{"formula": "Pb4CdTe5", "sg": "I4/mmm", "case": "+2% (001) biaxial strain", "xc": "HSE06 hybrid DFT", "calculated band gap [eV]": 0.67}
{"formula": "OsReO6", "case": "2D form, isotropic in-plane strain of +1.6%", "xc": "GGA-PBEsol", "remark": "doubtful: two programs disagree under PBEsol", "energy relative to the unstrained cell [meV/atom]": 9.155}
{"formula": "Mn3Sn2", "sg": "Pnma", "case": "-2.25% biaxial strain in the (001) plane, other dimensions held", "xc": "HSE12", "calculated band gap [eV]": 0.00}
{"formula": "Au3AlSbP", "sg": "P2_1/m", "xc": "r2SCAN meta-GGA", "density of states within about 0.4 eV of the Fermi level [states/eV per atom]": 0.326}
{"formula": "NbMo4Co", "sg": "F-43m", "case": "same cell size and shape as NbFe4Co", "xc": "r2SCAN meta-GGA", "density of states within about 0.2 eV of the Fermi level [states/eV per atom]": 1.017, "shear modulus (Hill average) [GPa]": 117.3, "Young's modulus (Hill average) [GPa]": 327.4, "elastic constant C11 [GPa]": 622.0, "elastic constant C12 [GPa]": 476.6, "elastic constant C44 [GPa]": 161.5}
{"formula": "PbSiC2", "sg": "Pmm2", "case": "at 2 GPa", "xc": "r²SCAN+rVV10", "longest distance from Pb to its first shell of neighbours [Å]": 2.663, "change in volume [%]": -3.556}
{"formula": "Co3GeO4", "sg": "I-42m", "xc": "r²SCAN+rVV10", "volume [Å³ per atom]": 11.4}
{"formula": "Ag2Cu3CoSn2", "sg": "Pm", "xc": "GGA-PBEsol", "volume [Å³ per atom]": 14.9}
{"formula": "Hf2MoCo6Al3", "sg": "P4/mmm", "xc": "GGA-PBEsol", "remark": "doubtful", "net magnetic moment [μB per atom]": 0.36}
{"formula": "Tl2RuCl2Br4", "sg": "C2/m", "xc": "HSE06 hybrid DFT", "largest spin moment on one atom [μB]": 1.624}
{"formula": "C4Cl6Ge2O4Ru", "sg": "P2_1/c", "case": "at 3 GPa", "xc": "HSE06+D3", "lattice constant a [Å]": 7.958, "lattice constant b [Å]": 9.530, "lattice constant c [Å]": 11.02, "density [g/cm³]": 2.950, "mean distance to the nearest neighbour [Å]": 1.659, "shortest distance from O to its first shell of neighbours [Å]": 1.129, "experimental value": "C4Cl6Ge2O4Ru (P21/c): b = 10.025 Å (X-ray diffraction, on the paper's own axes)"}
{"formula": "Hg3Mg5S7Se", "sg": "P3m1", "case": "-2% biaxial strain in the (0001) plane", "xc": "SevenNet-l3i5 (machine-learned potential)", "energy relative to the unstrained cell [meV/atom]": 5.626, "mean in-plane stress, positive in tension [GPa]": -1.825}
{"formula": "InGaSc5Sb7", "sg": "R3m", "xc": "GGA-PBEsol", "formation energy [eV per atom]": -0.28}
{"formula": "Fe4CoPd3", "sg": "P4/mmm", "xc": "HISS", "calculated band gap [eV]": 0.00}
{"formula": "ordered In0.5AlGa0.5AsBi", "sg": "Cm", "xc": "r2SCAN meta-GGA", "density [g/cm³]": 5.863, "mean distance to the nearest neighbour [Å]": 2.567, "lattice constant a [Å]": 15.89, "lattice constant b [Å]": 4.322, "lattice constant c [Å]": 7.467, "β of the conventional cell [°]": 117.1}
{"formula": "FeCo4Pd", "sg": "P6/mmm", "xc": "GGA-PBEsol", "density [g/cm³]": 9.629, "mean distance to the nearest neighbour [Å]": 2.366, "lattice constant a [Å]": 3.973, "lattice constant c [Å]": 5.022, "mean distance from the Pd site to its 14 nearest neighbours [Å]": 2.630}
{"formula": "C6Cl6", "sg": "P21/c", "xc": "r²SCAN+D3(BJ)", "mean electron effective mass [electron masses]": 0.82}
{"formula": "MnAu3Mg", "sg": "P2_1/m", "xc": "HISS", "net magnetic moment [μB per atom]": 0.91}
{"formula": "ZrNbSe4", "sg": "P2/m", "xc": "PBEsol+DMFT", "calculated band gap [eV]": 0.00}
{"formula": "ZrHfSnTe6", "sg": "P3m1", "xc": "BEEF-vdW", "formation energy [eV per atom]": -0.58}
{"formula": "CuNiAl", "sg": "P3m1", "xc": "r2SCAN meta-GGA", "elastic constant C33 [GPa]": 284.3, "elastic constant C44 [GPa]": 64.08, "Poisson's ratio (Hill average)": 0.312, "longitudinal speed of sound in a polycrystal [km/s]": 5.859, "transverse speed of sound in a polycrystal [km/s]": 3.061, "elastic Debye temperature [K]": 441.9}
{"formula": "KFeSe2", "sg": "C2/c", "case": "+0.75% (001) biaxial strain", "xc": "r2SCAN meta-GGA", "net magnetic moment [μB per atom]": 0.00}
{"formula": "Hf4GaC3", "sg": "P63/mmc", "xc": "MACE-MPA-0 (machine-learned potential)", "bulk modulus [GPa]": 178}
{"formula": "RuZn", "sg": "P4/mmm", "case": "same cell size and shape as FeZn", "xc": "vdW-DF-cx", "density of states within about 0.2 eV of the Fermi level [states/eV per atom]": 1.224, "mean Fermi velocity [10⁵ m/s]": 4.335}